Computed values

BaPb<sub>2</sub>Te<sub>3</sub> (space group P-3m1) by vdW-DF2 (remark: without LO-TO splitting) → highest-frequency Γ mode without LO–TO splitting 115 cm⁻¹
MnGe (space group P213), +2% biaxial strain in the (111) plane, other dimensions held by r2SCAN meta-GGA → computed band-gap energy 0.00 eV; vs lab value: unstrained MnGe (P213): band gap 0 eV (a metal, no gap)
VGeO<sub>4</sub> (space group Pmmm) by GGA-PBEsol → mean atomic volume 9.6 Å³/atom
ordered CaSb<sub>1.5</sub>As<sub>0.5</sub>P (space group P1) by PET-OMat-S (machine-learned potential) → mean atomic volume 27.0 Å³/atom
La2CdZnAs2O2 (space group P-4m2) by sX-LDA → computed band-gap energy 1.50 eV
FeSnAl (space group I4mm) by r2SCAN meta-GGA → magnetization M 0.33 μ_B/atom
Pb<sub>2</sub>CdS<sub>3</sub> (space group I4/mmm) by MVS → electron effective mass m* 0.24 m0
TiSn2NbSe8 (space group P3m1), -3% biaxial strain in the (0001) plane, other dimensions held by r²SCAN+D3(BJ) → mean distance to the closest neighbouring atom 2.612 Å, shortest Se–neighbor distance in the first coordination shell 2.551 Å, longest Se–neighbour distance in the first coordination sphere 2.644 Å
PuNTe (space group P4/nmm), +2% biaxial strain in the (001) plane by HSE12 → largest local magnetic moment (spin contribution) 3.684 μ_B
TiCu3 (space group Pmmn) by HSE06 hybrid DFT → density of states within about 0.4 eV of the Fermi energy 0.441 states/eV per atom
ordered AlP<sub>0.75</sub>As<sub>0.25</sub> (space group R3m) by GW (G0W0@r²SCAN) → computed band-gap energy 2.12 eV
SbB3N4 (space group Cm) by GFN1-xTB (tight binding) → density of states within about 0.2 eV of the Fermi energy 0.195 states/eV per atom